Simulation summary

Compound	Space group	Case	Theory	Volume per atom [Å3/atom]	experimental value
ZrAg5O3	#157	-	AM05	15.1	-
Rb2AgRhF6	#225	-	SevenNet-0 (machine-learned potential)	17.4	-
Ca2CoPtN	#123	-	PBEsol	16.8	-
RhCo3Al4	#123	-	PET-OMat-S (machine-learned potential)	12.1	-
Pt2Te	P63/mmc	+4.5% uniaxial strain along [1-100]	CHGNet 0.3.0 (machine-learned potential)	20.0	-
TaCo2Al	Fm-3m	-2.25% uniaxial strain along [110]	SevenNet-0 (machine-learned potential)	13.2	-
Ga3AlN4	R3m	-	r2SCAN+rVV10	11.1	-
Cs2AlBr5	#123	-	SCAN	38.3	-
Pb4Cd2Se3Te3	#8	-	LDA	27.7	-
ScZrRuCu	F-43m	-	AM05	16.5	-
strontium tin oxide (SrSnO3)	#148	-	r2SCAN	14.8	SrSnO3 (Pnma): volume = 13.13 Å³/atom (diffraction)
MgHfPtZn	F-43m	at 10 GPa	optPBE-vdW	16.2	-